Computed values

| Crystal | Symmetry | Theory | E_f [eV atom⁻¹] | lab value |
|---|---|---|---|---|
| PbZr15O32 | P1 | PBE0 | -3.43 | - |
| LiCd2GaS4 | Pmn21, no. 31 | DFT-r2SCAN | -1.00 | - |
| Ti3O3N2 | Cmcm, no. 63 | DFT-HSE06 | -2.50 | - |
| Ni3PtSi4 | Pm, no. 6 | DFT-r2SCAN | -0.52 | - |
| Ni2CrSe4 | Imma, no. 74 | DFT-r2SCAN | -0.51 | - |
| Rb2AlF5 (rubidium pentafluoroaluminate) | P4/mmm, no. 123 | DFT-r2SCAN | -3.52 | - |
| Ga3Mo(NO2)4(NO3)16 | P1, no. 1 | r2SCAN+rVV10 | -0.46 | - |
| CsTmZnSe3 | Cmcm, no. 63 | r2SCAN+rVV10 | -1.65 | - |
| Ca5TeS4 | I4/mmm, no. 139 | DFT-r2SCAN | -2.29 | - |
| NdNiIn4 | Cmcm, no. 63 | DFT-r2SCAN | -0.46 | - |
| CaLaN | P4/nmm, no. 129 | DFT-r2SCAN | -0.97 | - |
| FeRh2Te4 | C2/m, no. 12 | r2SCAN+rVV10 | -0.25 | - |
| InHf6N3 | P21/m, no. 11 | DFT-PBEsol | -1.19 | - |
| Cu2ZnSnSe4 | I-42m | DFT-r2SCAN | -0.47 | Cu2ZnSnSe4 (I-4): formation enthalpy = -392 kJ/mol (calorimetry of direct synthesis from the elements) |
| LiEr3Ir2 | P4/mmm, no. 123 | DFT-PBEsol | -0.59 | - |
| Ni2RhS4 | Imma, no. 74 | DFT-r2SCAN | -0.54 | - |
| BaSrZr2O6 | Imm2, no. 44 | DFT-r2SCAN | -3.58 | - |
| Hf4Bi3Te | P4mm, no. 99 | r2SCAN+rVV10 | -0.42 | - |
| Ti2VC3 | P-3m1, no. 164 | DFT-r2SCAN | -0.84 | - |
| Rb2CdGeSe4 | Fddd, no. 70 | DFT-r2SCAN | -0.87 | - |
| La2CoGaO6 | R-3, no. 148 | r2SCAN+rVV10 | -2.84 | - |
| tetragonal KN3 | I4/mcm | r2SCAN+rVV10 | -0.25 | formation enthalpy = -0.33 kcal/mol |
| Pt3TiC32S16F48 | P-1, no. 2 | r2SCAN+D4 | -1.11 | - |
| ErCoSi2 | Cmcm | DFT-r2SCAN | -0.76 | - |